First-principles data

With SG4, we obtain for BaSe [P6_3mc] a volume of 41.5 A^3/atom. In the lab, BaSe (Fm-3m) shows a volume of 35.94 Å³/atom (diffraction). With r²SCAN, we obtain for Ca2MnBiO6 [C2/m] a volume of 12.5 A^3/atom. Calculations on PdNi4Cu4In3 [P3m1] (P = 9 GPa) with PBEsol yield an average DOS within approximately ±0.4 eV of the Fermi level of 0.501 states/eV per atom. Calculations on Nb8CuNi3Ag12 [R-3m] with r²SCAN yield a volume of 16.8 A^3/atom. With PBEsol, we obtain for PtCo2CuRuAl5 [Cm] (-1.5% [010] uniaxial strain) a volume of 13.7 A^3/atom. With r²SCAN, we obtain for B5N4P [Imm2] a volume of 7.0 A^3/atom. With r²SCAN, we obtain for W5Rh [P4/mmm] (remark: doubtful) a modulus of rigidity (Hill average) of 102.2 GPa, a c11 of 420.6 GPa, a c12 of 258.3 GPa, a c13 of 250.2 GPa, a ν_VRH of 0.349 and a polycrystalline longitudinal elastic wave velocity v_l of 4.940 km/s. Calculations on CdSr2RhO5 [Immm] with MS-B86bl yield an average DOS within approximately ±0.2 eV of the Fermi level of 0.295 states/eV per atom. With PBEsol, we obtain for Tl3AsSe3 [R3m] (+1.5% [1-100] uniaxial strain) a minimum optical phonon frequency ω_min at the Γ point (imaginary modes negative) of 19.35 cm-1. Calculations on Ni3PdPt4Pb4 [I4mm] (+3% isotropic strain within the (100) plane) with r²SCAN yield an average DOS within approximately ±0.4 eV of the Fermi level of 0.753 states/eV per atom, a strain energy of 6.800 meV atom⁻¹ and an average of the two in-plane principal stresses (tension taken as positive) of 1.941 GPa. With GW (G0W0@HSE06), we obtain for IrAlF6 [R-3] a computed energy gap of 7.03 eV. With SevenNet-l3i5 (machine-learned potential), we obtain for FeIrSe3 [Cmc2_1] a volume of 17.4 A^3/atom. Calculations on Fe2NiAlC [P4/mmm] with MS-PBEl yield a magnetic moment per atom of 0.45 μB per atom. Calculations on SnMg2F6 [P-62m] (-1% [0001] uniaxial strain) with PBE0@PBE yield a computed lowest direct bandgap of 6.104 eV. Calculations on RuCoNiCu2Al5 [Amm2] (-2.4% [001] uniaxial strain) with PBEsol yield a magnetic moment per atom of 0.00 μB per atom. Calculations on Ge2H2Cl4 [P2_1/c] with PBEsol+D3 yield a volume of 21.0 A^3/atom.